Tb$_2$Tl (P6$_3$/mmc, no. 194), ISPIN = 1; DFT (r2SCAN); volume per atom 28.2 Å³/atom [measured: Tb2Tl (P63/mmc): volume 27.81 Å³/atom (diffraction)]
Ag$_2$GeS$_3$ (Cc, no. 9); r²SCAN+rVV10; volume per atom 21.0 Å³/atom [measured: Ag2GeS3 (Cmc21): volume 22.06 Å³/atom (diffraction)]
Ba2IrO5 (Pnma); r²SCAN+rVV10; volume per atom 14.8 Å³/atom
Tl$_2$MnCl$_4$ (P2$_1$/m, no. 11); r²SCAN+rVV10; volume per atom 28.5 Å³/atom
MnCo2 (P-3m1); DFT (r2SCAN); volume per atom 11.8 Å³/atom
BaAlGe (P$\bar{6}$m2, no. 187); r²SCAN+rVV10; volume per atom 28.1 Å³/atom
TbDyC$_4$ (C2/m, no. 12); DFT (r2SCAN); volume per atom 13.9 Å³/atom
KLaP$_2$S$_6$ (P2$_1$/c, no. 14); r²SCAN+rVV10; volume per atom 24.0 Å³/atom [measured: volume 24.10 Å³/atom (169 K, diffraction)]
Pt$_3$Te$_2$ (R32, no. 155); DFT (r2SCAN); volume per atom 21.3 Å³/atom
Zn$_6$VO$_4$(PO$_4$)$_3$ (P1, no. 1); PBE0; volume per atom 13.5 Å³/atom
Ba$_6$IrPd$_2$ (Pnnm, no. 58); DFT (r2SCAN); volume per atom 44.2 Å³/atom
Ag$_2$BeSiTe$_4$ (I$\bar{4}$, no. 82); DFT (r2SCAN); volume per atom 28.1 Å³/atom
Heusler MgNi$_2$In (Fm$\bar{3}$m, no. 225); DFT (r2SCAN); volume per atom 14.3 Å³/atom
Hf$_{15}$PdC$_8$N$_8$ (P1, no. 1); DFT (r2SCAN); volume per atom 12.2 Å³/atom
ZnFeRhO4 (Imma); hybrid DFT (HSE06); volume per atom 10.8 Å³/atom
GaAlO$_2$ (Ima2, no. 46); DFT (r2SCAN); volume per atom 12.7 Å³/atom
tetragonal Y5AuTe4 (I4/m); r²SCAN+rVV10; volume per atom 28.6 Å³/atom
Ag$_2$CdGeTe$_2$S$_2$ (C2, no. 5); r²SCAN+rVV10; volume per atom 26.6 Å³/atom
InZr$_4$N$_3$ (P6$_3$/mmc, no. 194); DFT (r2SCAN); volume per atom 14.7 Å³/atom
HfMn2Ga5 (I4/mmm); DFT (r2SCAN); volume per atom 15.3 Å³/atom
Sc$_2$Pd (Fd$\bar{3}$m, no. 227); r²SCAN+rVV10; volume per atom 19.9 Å³/atom
double perovskite Ba$_2$CaWO$_6$ (Fm$\bar{3}$m, no. 225), ISPIN = 1; DFT (r2SCAN); volume per atom 14.8 Å³/atom [measured: Ba2CaWO6 (I4/m): volume 14.76 Å³/atom (diffraction)]
Ta$_2$Pd$_3$Se$_8$ (Pbam, no. 55); DFT (r2SCAN); volume per atom 23.5 Å³/atom
CuAsO4 (C2/c); DFT (r2SCAN); volume per atom 13.5 Å³/atom
TlBa$_8$Ag$_7$Te$_8$F$_8$ (I$\bar{4}$m2, no. 119); r²SCAN+rVV10; volume per atom 25.3 Å³/atom
Ca$_3$Ag$_3$In$_8$ (Immm, no. 71); DFT (r2SCAN); volume per atom 24.3 Å³/atom
GdSbTe$_3$ (R3m, no. 160); r²SCAN+rVV10; volume per atom 33.7 Å³/atom
Mo$_2$Be$_3$B$_2$ (Cmmm, no. 65); DFT (r2SCAN); volume per atom 10.0 Å³/atom
Y$_2$GaTe (Cmcm, no. 63); r²SCAN+rVV10; volume per atom 26.2 Å³/atom
Hf8CN4 (R-3m); DFT (r2SCAN); volume per atom 14.4 Å³/atom
PdCrW2O8 (Cmmm); DFT (r2SCAN); volume per atom 11.1 Å³/atom
Sc$_9$Ga$_3$O$_2$ (P$\bar{3}$m1, no. 164); DFT (r2SCAN); volume per atom 17.8 Å³/atom